rocksalt ZrN (space group No. 225) / MACE-MPA-0 (machine-learned potential) / volume: 12.2 Å³ per atom; vs expt.: volume 11.99 Å³/atom (diffraction)
L12 Pd$_3$Fe / DFT-PBE / ⟨v$_F$⟩: 2.941 10⁵ m/s / near-E$_F$ spin polarization: -50.33 % / largest local magnetic moment (spin contribution): 3.292 μB; vs expt.: ordered moment 3 μB (for Fe, atomically ordered, neutron diffraction)
TaP2 (space group C2/m), (100) surface, 15.4 Å film / DFT (LDA) / work function Φ: 3.79 eV
HfZrSi$_2$O$_8$ (space group No. 82), Ga$_{Si}$ (site 1 of 2), 1 out of 4 / PET-OMat-S+D3(BJ) (machine-learned potential) / substitution energy E$_{sub}$: 4.66 eV
beta-CuCl(11$\bar{2}$0) slab, d$_{slab}$ = 5.6 Å / SevenNet-l3i5 (machine-learned potential) / surface formation energy: -0.03 J m-2
Ge$_2$SiC (space group No. 31) / optB86b-vdW (remark: doubtful: it includes the strain energy of another functional's geometry) / ΔH$_f$: 0.23 eV atom⁻¹
K$_4$HgP$_2$ (space group No. 166), V$_{Hg}^{0}$, 28-atom cell, chemical potentials of the pure elements / DFT-PBE / formation enthalpy: 2.76 eV
HgS (space group No. 154), I$_{S}$, 1 out of 12 / MACE-MPA-0 (machine-learned potential) / substitution energy E$_{sub}$: 0.01 eV
ThCr2Si2-type YIr$_2$Si$_2$ / r²SCAN+SOC / density of states N(E) averaged over approximately E$_F$ ± 0.4 eV: 0.296 states/eV per atom
cassiterite (SnO$_2$), (100) slab, d$_{slab}$ = 4.8 Å / DFT-PBEsol / valence band maximum below the vacuum level: 8.07 eV; vs expt.: SnO2 (rutile, P42/mnm): ionisation energy 8.5 eV
orthorhombic ZnSb(010) slab, d$_{slab}$ = 11.7 Å / DFT-PBE / surface formation energy: 0.32 J m-2
Ta$_2$O$_5$ (space group No. 65), W$_{Ta}$, 25% W doping / DFT-PBEsol / cell length a: 3.837 Å / length of lattice vector b: 12.95 Å / cell length c: 3.851 Å / average distance from the impurity site to the 6 nearest atoms: 1.951 Å / relative change in mean atomic volume: -1.109 %
LaAgAl$_3$(100) slab (space group No. 107), d$_{slab}$ = 8.7 Å / PET-MAD-S 1.6 (machine-learned potential) / surface formation energy: 1.18 J m-2
RuCoNi$_2$Si$_8$ (space group No. 166) / PET-OMat-S (machine-learned potential) / elastic tensor component C$_{44}$: 42.31 GPa
BaCo$_2$As$_2$(101) slab (space group No. 139), d$_{slab}$ = 7.4 Å / WC (remark: doubtful: it includes the strain energy of another functional's geometry) / surface formation energy: 1.13 J m-2
rhombohedral GeTe(11$\bar{2}$0) slab, d$_{slab}$ = 6.3 Å / PW91 / conduction band minimum below the vacuum level: 4.37 eV; vs expt.: GeTe (R3m): electron affinity 4.2 eV (2e+20 carriers per cm³, from Al-Al2O3-GeTe junction, tunnelling)
rocksalt ZnO(001) slab (space group No. 225), d$_{slab}$ = 6.4 Å / HSE06@PBE / conduction band minimum below the vacuum level: 3.98 eV; vs expt.: ZnO (wurtzite, P63mc): electron affinity 4.35 eV
SnGe (space group No. 186) / GFN1-xTB (tight binding) / elastic tensor component C$_{44}$: 20.05 GPa / Hill-averaged Poisson ratio: 0.335 / longitudinal wave velocity of the polycrystalline aggregate: 4.154 km/s / polycrystalline transverse sound velocity: 2.068 km/s / Θ$_D$ (elastic): 226.8 K
TaNbCN(11$\bar{2}$0) slab (space group No. 156), d$_{slab}$ = 4.5 Å / DFT-PBEsol / surface formation energy: 3.26 J m-2
HfZrO$_4$(001) slab (space group No. 113), d$_{slab}$ = 12.9 Å / HSE06@PBE / calculated electronic band gap: 5.52 eV
rhombohedral LaCoO$_3$(11$\bar{2}$0) slab, d$_{slab}$ = 8.1 Å / DFT-PBEsol / work function Φ: 4.95 eV
Li3N-type Na$_3$N, O$_{N}$, 8.33% O doping / DFT-r2SCAN / density of states N(E) averaged over approximately E$_F$ ± 0.4 eV: 0.064 states/eV per atom
HfZrN$_2$(11$\bar{2}$0) slab (space group No. 187), d$_{slab}$ = 9.5 Å / DFT-PBE / average distance from each atom to its closest neighbor: 2.185 Å / vertical distance between the film's topmost and bottommost nuclei: 7.925 Å / minimum atomic pair distance r$_{min}$: 2.074 Å
Ba$_2$TiSnO$_6$ (space group No. 225) / DFT (LDA) / calculated density: 6.905 g/cm³ / average distance from each atom to its closest neighbor: 2.144 Å / cell length a: 8.025 Å / average nearest-neighbor distance around Sn (CN = 6): 2.053 Å / average nearest-neighbor distance around Ti (CN = 6): 1.959 Å
hexagonal Gd$_2$O$_3$(0001) slab, d$_{slab}$ = 11.7 Å / SevenNet-0 (machine-learned potential) / surface formation energy: 0.79 J m-2
Ni$_6$GeSi (space group No. 123) / DFT-PBEsol / cell length a: 3.493 Å / cell length c: 6.986 Å
NbCoSn(110) slab (space group No. 216), d$_{slab}$ = 10.4 Å / DFT-PBEsol / surface formation energy: 2.37 J m-2
φ-AgIn$_2$(101) slab, d$_{slab}$ = 13.4 Å / DFT-PBE / work function Φ: 3.99 eV
rocksalt CsCl(110) slab, d$_{slab}$ = 9.8 Å / r²SCAN+rVV10 / conduction band minimum below the vacuum level: 0.82 eV
WMoS$_2$Te$_2$ (space group No. 156), Mo$_{W}^{0}$, 24 atoms/cell / PBE+D3(BJ) / average outward breathing displacement of the defect's nearest neighbours: -0.002 Å / maximum change in position of a host atom: 0.012 Å
ZrO$_2$(010) slab (space group No. 29), d$_{slab}$ = 5.1 Å / DFT-r2SCAN / surface formation energy: 1.72 J m-2; vs expt.: ZrO2 (phase not stated): mean surface energy 0.6 J/m²
CrFe$_2$, (10$\bar{1}$0) surface slab, slab thickness ca. 10 Å, Miller indices {211} referred to the underlying cubic lattice / DFT-PBE (remark: doubtful) / work function Φ: 4.12 eV